Simulation summary

With r²SCAN, we obtain for Mo2CGe (#160) an electrical resistivity at 300 K of 66.5 μΩ·cm.
Calculations on Ti2As3S (#99) with GGA-PBEsol yield an electrical resistivity at 300 K of 45.3 μΩ·cm.
With r²SCAN, we obtain for AgAu5Si (#123) an electrical resistivity at 300 K of 9.4 μΩ·cm.
Calculations on ZrTi2HfN4 (#156) with GGA-PBEsol yield an electrical resistivity at 300 K of 19.0 μΩ·cm.
With r²SCAN, we obtain for TiRh4Zn2Mg (P4/mmm) an electrical resistivity at 300 K of 9.2 μΩ·cm.
With GGA-PBEsol, we obtain for Au2Nb (#191) an electrical resistivity at 300 K of 14.4 μΩ·cm.
Calculations on ZrLu2N3 (#164) (lattice fixed to that of Y2ZrN3) with GGA-PBEsol yield an electrical resistivity at 300 K of 24.1 μΩ·cm.
With GGA-PBEsol, we obtain for AlIrNb6 (#200) (lattice fixed to that of W6IrAl) an electrical resistivity at 300 K of 54.8 μΩ·cm.
Calculations on V2TaCN2 (#8) with GGA-PBEsol yield an electrical resistivity at 300 K of 34.7 μΩ·cm.
With GGA-PBEsol, we obtain for Ga2Ti6P (#189) an electrical resistivity at 300 K of 41.6 μΩ·cm.
With r²SCAN, we obtain for SnTi4AgC2 (#187) (lattice fixed to that of MgTi4SnC2) an electrical resistivity at 300 K of 42.0 μΩ·cm.
With r²SCAN, we obtain for ScSb (#194) (at p = 0.5 GPa) an electrical resistivity at 300 K of 21.6 μΩ·cm.
As measured, Cu3Sn (Cmcm) has a resistivity of 8.93 μΩ cm (polycrystal, 295 K, van der Pauw). Calculations on Cu3Sn (Pm-3m) with GGA-PBEsol yield an electrical resistivity at 300 K of 5.6 μΩ·cm.
Experimentally, Ti2S (Pnnm) has a resistivity of 300 μΩ cm (293 K). With r²SCAN, we obtain for Ti2S (#164) an electrical resistivity at 300 K of 34.9 μΩ·cm.
With GGA-PBEsol, we obtain for Ga2Ni4TiY (#187) (lattice fixed to that of YScNi4Ga2) an electrical resistivity at 300 K of 35.9 μΩ·cm.
With r²SCAN, we obtain for La3P2S (#164) an electrical resistivity at 300 K of 22.1 μΩ·cm.
Calculations on Al3Ru2Ni (#164) with r²SCAN yield an electrical resistivity at 300 K of 3.6 μΩ·cm.
With r²SCAN, we obtain for AlWV (#63) an electrical resistivity at 300 K of 14.5 μΩ·cm.
With GGA-PBEsol, we obtain for Pd6Ge2Si (#174) an electrical resistivity at 300 K of 21.6 μΩ·cm.
Calculations on MoTiSi2 (#31) with GGA-PBEsol (remark: doubtful) yield an electrical resistivity at 300 K of 82.4 μΩ·cm.
With r²SCAN, we obtain for Al3La (#221) an electrical resistivity at 300 K of 19.0 μΩ·cm.
With GGA-PBEsol, we obtain for ZnCuPt2 (#123) an electrical resistivity at 300 K of 5.1 μΩ·cm.
With GGA-PBEsol, we obtain for RhAgW2 (#25) (lattice fixed to that of W2IrRh) an electrical resistivity at 300 K of 22.0 μΩ·cm.
Calculations on AgAuMg2 (#225) with r²SCAN yield an electrical resistivity at 300 K of 4.6 μΩ·cm.